Simulation summary

Within r2SCAN+U, Be1 Bi1 Ni1 O4 (Pnma) is found to have a volume per atom of 11.9 Å³ per atom.
Within DFT (PBEsol), As4 Cr1 V3 Zr4 (Pm) is found to have a volume per atom of 16.0 Å³ per atom.
Within r2SCAN meta-GGA, BaInNb2N5 (P21) is found to have a volume per atom of 17.6 Å³ per atom.
Ag2PtZrO5 (C2/m) was studied in r2SCAN meta-GGA, where its volume per atom equals 13.7 Å³ per atom.
Within r2SCAN meta-GGA, Sr3Y2P4 (C2/m) is found to have a volume per atom of 27.6 Å³ per atom.
Within r2SCAN+rVV10, Bi1 Ga3 O6 (Pbcm) is found to have a volume per atom of 10.8 Å³ per atom.
Within r2SCAN meta-GGA, Co1 Se2 (Pbca) is found to have a volume per atom of 17.2 Å³ per atom. As measured, Co1 Se2 (Pa-3) has a volume of 16.76 Å³/atom (diffraction).
Within HSE06 hybrid DFT, Cs1 F3 V1 (P6<sub>3</sub>/mmc) is found to have a volume per atom of 19.1 Å³ per atom.
Within r2SCAN+U, Fe3 Mn1 O10 P2 (C2) is found to have a volume per atom of 11.3 Å³ per atom.
Hf1 O6 Ti2 (Pbcn) was studied in r2SCAN meta-GGA, where its volume per atom equals 10.5 Å³ per atom.
Ag2 Bi1 I1 O6 (P-1) was studied in r2SCAN+rVV10, where its volume per atom equals 13.8 Å³ per atom.
Within r2SCAN meta-GGA, Co2 Ga3 Ni1 (P-3m1) is found to have a volume per atom of 11.8 Å³ per atom.
Within r2SCAN meta-GGA, double perovskite Ca<sub>3</sub>OsO<sub>6</sub> is found to have a volume per atom of 12.7 Å³ per atom.
Hf1 Mn1 Sn2 (P-3m1) was studied in r2SCAN meta-GGA, where its volume per atom equals 22.9 Å³ per atom.
Within r2SCAN+U, ErNi2ScO5 (Cmcm) is found to have a volume per atom of 10.7 Å³ per atom.
Ga2MoO5 (C2/m) was studied in r2SCAN meta-GGA, where its volume per atom equals 11.6 Å³ per atom.
O6 Ru1 V2 (P4<sub>2</sub>/mnm) was studied in r2SCAN+U, where its volume per atom equals 10.1 Å³ per atom.
Mg2 Sc2 Te5 (C2/m) was studied in r2SCAN+rVV10, where its volume per atom equals 29.7 Å³ per atom.
Within HSEsol, Mg2 O8 Pb3 (C2/m) is found to have a volume per atom of 13.2 Å³ per atom.
Au2 Mn2 Te1 (Cmcm) was studied in r2SCAN+rVV10, where its volume per atom equals 21.2 Å³ per atom.
Within r2SCAN meta-GGA, C5 Ta1 Tc4 W1 Zr4 (P4mm) is found to have a volume per atom of 13.3 Å³ per atom.
Within r2SCAN meta-GGA, Gd1 Ir1 O3 (Imma) is found to have a volume per atom of 13.2 Å³ per atom.
FeAlSb (I4/mmm) was studied in r2SCAN+rVV10, where its volume per atom equals 18.4 Å³ per atom.
C1 Cr1 Ti3 (P-4m2) was studied in r2SCAN meta-GGA, where its volume per atom equals 14.1 Å³ per atom.